Simulation summary

## Br3CsMn in P6_3/mmc
r²SCAN results
μ_spin(Mn): 4.48 μ_B
experiment: ordered moment = 3.3 μB (for Mn, extrapolated to 0 K, by neutron scattering)

## MnO4W in P2/c
r²SCAN+U results
μ_spin(Mn): 4.18 μ_B
experiment: ordered moment = 4.5 μB (wolframite, monoclinic P2/c, for Mn, 9 K, neutron diffraction)

## BaMn2P2 in I4/mmm
optB86b-vdW results
μ_spin(Mn): 1.46 μ_B
experiment: ordered moment = 4.2 μB (ThCr2Si2-type tetragonal, powder, for Mn, neutron diffraction)

## Mn5O12Si3 garnet
r²SCAN+rVV10 results
μ_spin(Mn): 4.36 μ_B

## Heusler GaMn2V
r²SCANh results
μ_spin(Mn): 3.83 μ_B
μ_spin(V): 2.34 μ_B
experiment: ordered moment = -1.28 μB (for Mn, 295 K, neutron diffraction at room temperature), ordered moment = 0.71 μB (for V, 295 K, neutron diffraction at room temperature)

## L10 MnPt
GGA-PBE results
μ_spin(Mn): 3.69 μ_B
experiment: ordered moment = 4.3 μB (for Mn, neutron diffraction)

## galaxite (Al2MnO4)
MS2 results
μ_spin(Mn): 3.90 μ_B
experiment: ordered moment = 3.58 μB (spinel, for Mn, 4.2 K, tetrahedral site, inversion 0.042, not corrected for inversion, neutron diffraction)

## iseite (Mn2Mo3O8)
r²SCAN+rVV10 results
μ_spin(Mn): 4.04 μ_B
μ_spin(Mo): 0.01 μ_B
experiment: ordered moment = 4.3 μB (for Mn, 4.2 K, neutron powder diffraction)

## alpha-MnMoO4
r²SCAN+D4 results
μ_spin(Mn): 4.05 μ_B

## FeB-type BMn in Pnma
r²SCAN0 results
μ_spin(Mn): 3.52 μ_B

## half-Heusler MnPtSn in F-43m
optB86b-vdW results
μ_spin(Mn): 3.68 μ_B
experiment: ordered moment = 3.52 μB (cubic half-Heusler, for Mn, 2 K, powder neutron diffraction)

## MnPS3 in C2/m
vdW-DF2 results
μ_spin(Mn): 4.25 μ_B
experiment: ordered moment = 4.43 μB (monoclinic layered, antiferromagnetic, for Mn, neutron powder diffraction)